Calculated properties

We ran MACE-MPA-0 (machine-learned potential) on a 2D sheet of WTeSe (remark: without LO-TO splitting) and found that its ω_max(Γ) is 262 cm⁻¹.
When a 2D sheet of C (carbon) (uniaxial strain εyy = -0.5%, y in-plane and ⊥ shortest lattice vector) is calculated with GFN1-xTB (tight binding) (remark: doubtful: the k-mesh, or the interpolation on it, may be too coarse; without LO-TO splitting), the ω_max(Γ) is 1530 cm⁻¹.
We ran MACE-MPA-0 (machine-learned potential) on In₂GeSiO₇ (Cm) (remark: without LO-TO splitting) and found that its ω_max(Γ) is 1008 cm⁻¹.
We ran DFT-PBEsol on a 2D sheet of ordered W₀.₅Mo₀.₅Te₂ (remark: without LO-TO splitting) and found that its ω_max(Γ) is 288 cm⁻¹.
We ran SevenNet-0 (machine-learned potential) on CuBe₃O₄ (Amm2) (remark: without LO-TO splitting) and found that its ω_max(Γ) is 770 cm⁻¹.
When HgZnSeTe (R3m) (-3% uniaxial strain along [0001]) is calculated with Stillinger-Weber (force field) (remark: without LO-TO splitting), the ω_max(Γ) is 293 cm⁻¹.
We ran PET-OMat-S (machine-learned potential) on Mg2AsBr (R3m) (at 2 GPa) (remark: without LO-TO splitting) and found that its ω_max(Γ) is 334 cm⁻¹.
When A15 AlMo₃ is calculated with EAM (force field) (remark: without LO-TO splitting), the ω_max(Γ) is 324 cm⁻¹.
When VInN₂Cl₂ (Cm) is calculated with DFT (LDA) (remark: without LO-TO splitting), the ω_max(Γ) is 853 cm⁻¹.
When Ge (P63/mmc) is measured, the highest zone-centre phonon is 299 cm⁻¹ (4-layer polytype, powder, Raman). We ran DFT-PBE on hexagonal-diamond germanium (P6₃/mmc) (remark: without LO-TO splitting) and found that its ω_max(Γ) is 278 cm⁻¹.
When Sn6O (P-31m) is calculated with CHGNet 0.3.0 (machine-learned potential) (remark: without LO-TO splitting), the ω_max(Γ) is 123 cm⁻¹.
When AlCoRuNb (P4mm) ([001] axis strained uniaxially by +1%) is calculated with SevenNet-0 (machine-learned potential) (remark: doubtful: it relaxed to a cell whose proportions differ from the given one's by over 8%; without LO-TO splitting), the ω_max(Γ) is 312 cm⁻¹.
We ran DFT-r2SCAN on ScH₂F (P4/mmm) (remark: without LO-TO splitting) and found that its ω_max(Γ) is 1493 cm⁻¹.
When Zn₂Ti (Fd3̄m) is calculated with MACE-MPA-0 (machine-learned potential) (remark: without LO-TO splitting), the ω_max(Γ) is 274 cm⁻¹.
When PbCu₂GeS₄ (I4̄) ((001) in-plane biaxial strain of -2.4%) is calculated with PET-MAD-S 1.6 (machine-learned potential) (remark: without LO-TO splitting), the ω_max(Γ) is 343 cm⁻¹.
When PbSnSr₂O₆ (P4/mmm) is calculated with MACE-MPA-0 (machine-learned potential) (remark: without LO-TO splitting), the ω_max(Γ) is 678 cm⁻¹.
We ran rVV10 on ordered W₀.₅Mo₀.₅O₃ (Pm) ([010] axis strained uniaxially by +2.4%) (remark: without LO-TO splitting) and found that its ω_max(Γ) is 999 cm⁻¹.
When ordered In₀.₅Ga₀.₅N (P4̄m2) (sheared by +3.6% between the [110] and [001] axes) is calculated with DFT-PBEsol (remark: without LO-TO splitting), the ω_max(Γ) is 612 cm⁻¹.
We ran PET-MAD-S 1.6 (machine-learned potential) on ZrBaO₂Se (P4/mmm) (at 5 GPa) (remark: without LO-TO splitting) and found that its ω_max(Γ) is 377 cm⁻¹.
Measurements on unstrained BaTiO3 (tetragonal perovskite, P4mm) find a highest zone-centre phonon of 520 cm⁻¹ (powder, 300 K, Raman spectroscopy). We ran rigid-ion Morse (force field) on tetragonal perovskite barium titanate ([001] axis strained uniaxially by +1.2%) (remark: doubtful; without LO-TO splitting) and found that its ω_max(Γ) is 644 cm⁻¹.
Experiment gives InP (F-43m) a highest zone-centre phonon of 308.2 cm⁻¹ (zincblende, 4.2 K, quoted from earlier work). We ran DFT-PBEsol on zincblende indium phosphide (remark: without LO-TO splitting) and found that its ω_max(Γ) is 298 cm⁻¹.
When Cd2Zn2S3Se (Pm) is calculated with DFT-PBE (remark: without LO-TO splitting), the ω_max(Γ) is 298 cm⁻¹.
When Hf₄WC₅ (R3̄m) is calculated with SevenNet-0 (machine-learned potential) (remark: without LO-TO splitting), the ω_max(Γ) is 648 cm⁻¹.
We ran PET-OMAD-S (machine-learned potential) on Sn3Si2GeO12 (P2) (at 2.5 GPa) (remark: without LO-TO splitting) and found that its ω_max(Γ) is 1004 cm⁻¹.
We ran DFT-PBE on BiAgO₂ (R3̄m) ((0001) in-plane biaxial strain of +1%) (remark: without LO-TO splitting) and found that its ω_max(Γ) is 520 cm⁻¹.
When In3Ga4P7 (R3m) is calculated with PET-OMat-S (machine-learned potential) (remark: without LO-TO splitting), the ω_max(Γ) is 361 cm⁻¹.
When CdSe (wurtzite, P63mc) is measured, the zone-centre TO phonon is 166 cm⁻¹ (A1 (E parallel to c)). When NaCl-type cadmium selenide is calculated with DFT-PBEsol (remark: without LO-TO splitting), the ω_max(Γ) is 99 cm⁻¹.
When In₄ZnMgO₈ (F4̄3m) is calculated with SevenNet-l3i5 (machine-learned potential) (remark: without LO-TO splitting), the ω_max(Γ) is 559 cm⁻¹.
Experiment gives In0.5Ga0.5P (alloy, F-43m) a highest zone-centre phonon of 372 cm⁻¹ (infrared transmission). We ran DFT-PBE on CuAu-type In₀.₅Ga₀.₅P (remark: without LO-TO splitting) and found that its ω_max(Γ) is 326 cm⁻¹.
Measurements on unstrained TaAs (non-centrosymmetric body-centred tetragonal, I41md) find a highest zone-centre phonon of 260.9 cm⁻¹ (single crystal, 300 K, polarized Raman scattering). When TaAs (tantalum arsenide) (P6̄m2) ((0001) in-plane biaxial strain of -3%) is calculated with PET-MAD-S 1.6 (machine-learned potential) (remark: without LO-TO splitting), the ω_max(Γ) is 264 cm⁻¹.
When ZrMg₂O₄ (Imma) is calculated with MACE-MPA-0 (machine-learned potential) (remark: without LO-TO splitting), the ω_max(Γ) is 629 cm⁻¹.
When In₅BN₆ (Cm) is calculated with DFT-PBE (remark: without LO-TO splitting), the ω_max(Γ) is 660 cm⁻¹.